Simulation summary

BaGa2SnO6 (space group P63/m) / HSE06 / calculated band gap: 4.80 eV
Mg2AlF7 (space group P-1) / DD-RSH-CAM / calculated band gap: 14.32 eV
Rb2Ba2ZrSb2Te2 (space group C2/c) / HSE06 / calculated band gap: 1.66 eV
HfZrS6 (space group Pm) / HSE06+D3 / calculated band gap: 1.86 eV
rock-salt indium mononitride / TASK / calculated band gap: 0.94 eV; vs measured: InN (P63mc): band gap 0.7 eV (approximate)
SrSnSe2 (space group R-3m) / HSE06 / calculated band gap: 1.61 eV
ZnInAl3As4Se (space group R3m) / HSE06 / calculated band gap: 1.66 eV
CaBi2O4 (space group P1) / r2SCAN / calculated band gap: 3.25 eV
LuBi3O6 (space group P31c) / HSE06 / calculated band gap: 2.51 eV
Ca4SbBr5 (space group I41/amd) / HSE06 / calculated band gap: 2.73 eV
rock-salt AgCl (space group Fm-3m) / HSE06 / calculated band gap: 2.41 eV; vs measured: band gap 3.2 eV (rock-salt, 300 K, indirect)
CsK8Br (space group I4/mmm) / optB86b-vdW / calculated band gap: 0.00 eV
BiScO3 (space group Pna21) / HSE06 / calculated band gap: 4.20 eV
AlNOF4 (space group P4bm) / r2SCAN+rVV10 / calculated band gap: 2.45 eV
InAl4N5 (space group P21) / HSE06 / calculated band gap: 4.21 eV; vs measured: Al0.8In0.2N (alloy, P63mc): band gap 4.24 eV (film, along c, 300 K, spectroscopic ellipsometry)
La4O3N (space group Pm-3m) / r2SCAN / calculated band gap: 0.00 eV
HgZnGeTe4 (space group I-4) / HSE06 / calculated band gap: 1.40 eV
AlTi7N8 (space group P4/mmm) / r2SCAN / calculated band gap: 0.00 eV
PtSnO4 (space group I41md) / HSE06 / calculated band gap: 2.62 eV
RbCd7Tl3In3Sb13 (space group R3m) / HSE06 / calculated band gap: 0.76 eV
PtI2 (space group Pnnm) / r2SCAN / calculated band gap: 0.97 eV
Zn2Ti3O8 (space group C2/m) / r2SCANh / calculated band gap: 3.65 eV
TiTaO4 (space group P2/c) / r2SCAN / calculated band gap: 0.00 eV
ZrGeO4 (space group I41/a) / r2SCAN+rVV10 / calculated band gap: 4.62 eV
germanium diarsenide (space group Pnma) / HSE06 / calculated band gap: 0.44 eV; vs measured: GeAs2 (orthorhombic GeAs2 type, Pbam): band gap 1.06 eV
In2C3Te3 (space group P-3m1) / HSE06 / calculated band gap: 0.10 eV
(OF2)(CF4) (space group Cmm2) / HSE06+D3 / calculated band gap: 6.60 eV
RbLi3Lu2O5 (space group Cmcm) / HSE06 / calculated band gap: 5.58 eV
Ac2Ge2O7 (space group P21/c) / r2SCAN / calculated band gap: 4.39 eV
TbPd2As2 (space group I4/mmm) / r2SCAN (remark: 4f levels left out) / calculated band gap: 0.00 eV
TlMg2SbO6 (space group R3) / HSE06 / calculated band gap: 3.16 eV
Rb2Zn5O6 (space group P-4m2) / HSE06 / calculated band gap: 2.45 eV